DFT results

When NiCu2O4 (space group I41/a) is calculated with PET-OMAD-S (machine-learned potential), the V/N is 9.5 A^3/atom.

We ran MACE-MPA-0 (machine-learned potential) on LaAlNb2O8 (space group Cm) (remark: doubtful: it relaxed to a cell whose proportions differ from the given one's by over 8%) and found that its Voigt–Reuss–Hill shear modulus is 28.46 GPa, its E_VRH is 79.46 GPa, its isotropic Poisson ratio (VRH) is 0.396, its longitudinal sound velocity vl (polycrystalline) is 6.089 km s⁻¹, its speed of sound (shear waves, polycrystal) is 2.528 km s⁻¹ and its Debye characteristic temperature from elastic data is 346.0 K.

In the lab, unstrained AsFeNa (P4/nmm) shows an ordered moment of 0.28 μB (powder, for Fe, 23Na NMR lineshape at low temperature). When AsFeNa (space group P4/nmm, tetragonal) (biaxial ε∥ = -3%, (001) plane) is calculated with r2SCAN, the largest local spin magnetic moment μ_spin is 2.451 Bohr magnetons.

When Ca₂HN (space group P-3m1, trigonal) is calculated with SevenNet-0+D3(BJ) (machine-learned potential), the E_form is -0.88 eV per atom.

We ran PBEsol on C₄HfZr₃ (space group P4/mmm, tetragonal) (biaxial ε∥ = +1%, (001) plane) and found that its a-axis lattice constant is 3.324 angstrom, its cell length c is 9.272 angstrom, its ρ_calc is 8.107 g/cm³, its mean NN distance is 2.311 angstrom, its min. C–1NN distance is 2.300 angstrom and its maximum first-shell C–neighbour separation r_max is 2.351 angstrom.

When Zr2Nb3C2N3 (space group R3m) (at 3 GPa) is calculated with r2SCAN, the V/N is 11.4 A^3/atom.

In experiments on TaAl3 (I4/mmm), the volume is 15.75 Å³/atom (293 K, diffraction). When D022 TaAl3 (space group I4/mmm) is calculated with PET-OMat-S (machine-learned potential), the V/N is 16.0 A^3/atom.

We ran PBE+D3(BJ) on GaS₂Se₂V (space group Pm, monoclinic) ([001], [010] shear strain component = +2.4%) and found that its DOS within ~0.2 eV of EF is 0.485 states/eV per atom, its spin polarization near the Fermi level is 18.09 %, its strain energy is 1.192 meV atom⁻¹ and its shearing stress is 0.798 GPa.

When Mg₃O₄Zn (space group Cmmm, orthorhombic) (uniaxial ε_[010] = -2.4%, ε⊥ = 0) is calculated with LAK (remark: doubtful), the hole conductivity effective mass (directional harmonic mean) is 1.374 mₑ.

When RuCo2NiSi8 (space group R3m) (+1.5% biaxial strain in the (0001) plane) is calculated with PBE, the calculated band-gap energy is 0.00 eV.

We ran PBE on CrSiTm (space group Pnma, orthorhombic) and found that its a-axis lattice constant is 6.954 angstrom, its unit cell dimension b is 4.201 angstrom and its cell length c is 7.443 angstrom.

In the lab, O2Sn (P42/mnm) shows a bulk modulus of 212.3 GPa (rutile). When cassiterite (O₂Sn) (starting from orthorhombic Pnnm) is calculated with r2SCAN, the K0 is 207 GPa.

When unstrained Cu2Se4SnZn (tetragonal, I-4) is measured, the band gap is 1.0 eV. When kesterite Cu₂Se₄SnZn (uniaxially strained by -4.5% along [001]) is calculated with PBE, the calculated band-gap energy is 0.00 eV.

When an atomically thin sheet of BiI₃ is calculated with LDA, the calculated direct band gap is 2.598 eV.

When O₆Pb₂TiZr (space group Pmm2, orthorhombic) is calculated with r²SCAN+rVV10, the V/N is 13.6 A^3/atom.

We ran HSEsol on F₆MnNaV (space group P4₂nm, tetragonal) and found that its largest local spin magnetic moment μ_spin is 4.635 Bohr magnetons.

When C₃Si₃Sn₂ (space group Cm, monoclinic) (uniaxially strained by +1.5% along [001]) is calculated with SCAN, the DOS within ~0.2 eV of EF is 0.125 states/eV per atom.

When FePd (space group P6₃/mmc, hexagonal) is calculated with PBEsol, the calculated band-gap energy is 0.00 eV.

We ran vdW-DF-cx on BaO₆SrTi₂ (space group P4/mmm, tetragonal) ([110], [001] shear strain component = +4.5%) and found that its hole conductivity effective mass (directional harmonic mean) is 1.148 mₑ.

When HfO₈Zr₃ (space group P-4m2, tetragonal) (biaxial ε∥ = +3%, (110) plane) is calculated with PBEsol, the calculated band-gap energy is 3.97 eV.

When C₂NbTa (space group R-3m, rhombohedral) (uniaxially strained by +3% along [11-20]) is calculated with PBEsol, the a-axis lattice constant is 3.154 angstrom, the cell length c is 15.28 angstrom, the ρ_calc is 11.08 g/cm³, the mean NN distance is 2.211 angstrom, the min. Nb–1NN distance is 2.225 angstrom and the maximum first-shell Nb–neighbour separation r_max is 2.255 angstrom.

When Cd3MgSn2O8 (space group Pm) (+2% biaxial strain in the (100) plane) is calculated with PBEsol, the a-axis lattice constant is 5.403 angstrom, the unit cell dimension b is 3.235 angstrom, the cell length c is 10.05 angstrom, the ρ_calc is 6.869 g/cm³, the mean NN distance is 2.115 angstrom and the min. Cd–1NN distance is 2.206 angstrom.

We ran PBE on PbSi₆Sn (space group R3m, rhombohedral) (biaxial ε∥ = -1.5%, (0001) plane) and found that its V/N is 23.7 A^3/atom.

We ran PBE on GeSi (space group P3m1, trigonal) (uniaxially strained by +1.2% along [11-20]) and found that its strain energy is 1.365 meV atom⁻¹ and its stress along the uniaxial loading direction (positive for tension) is 1.642 GPa.